[DFT (r2SCAN)] KNaSr2Cl6 in R3, (10-10)-plane biaxial strain: -1.6%: volume = 30.6 Å³/atom
[MACE-MPA-0 (machine-learned potential)] K4Pt2Te3Se in Cm, (100)-plane biaxial strain: -0.8%: volume = 32.0 Å³/atom
[DFT (r2SCAN)] Mg4Zn2Se5Te in P3m1: volume = 26.1 Å³/atom
[DFT-PBEsol] L12-ordered CoPt3: volume = 14.0 Å³/atom; vs expt.: volume = 14.06 Å³/atom (diffraction)